Calculated properties

When TiO2 (Pnma) is measured, the volume is 11.43 Å³/atom (diffraction). We ran hybrid DFT (HSE06) on ramsdellite TiO2 [Pnma] and found that its volume is 11.4 Å³ per atom.

We ran DFT (PBEsol) on Ga2InAuLa [Imm2, No. 44] and found that its volume is 21.6 Å³ per atom.

When K2MgH3F [Immm] is calculated with r2SCAN+D4, the volume is 15.3 Å³ per atom.

When NbHfO4 [I-4m2, No. 119] (at 12 GPa) is calculated with AM05, the volume is 12.4 Å³ per atom.

We ran DFT (PBEsol) on NbLaMg2O6 [R3, No. 146] and found that its volume is 11.9 Å³ per atom.

When Ru3NiNb8 [C2/m, No. 12] is calculated with SevenNet-0 (machine-learned potential) (remark: doubtful: it relaxed to a cell whose proportions differ from the given one's by over 8%), the volume is 16.8 Å³ per atom.

When Cu4SrBa [Immm, No. 71] is calculated with r2SCAN+rVV10, the volume is 22.8 Å³ per atom.

We ran MACE-MPA-0+D3(BJ) (machine-learned potential) on ZnNaP [P-6m2, No. 187] and found that its volume is 19.9 Å³ per atom.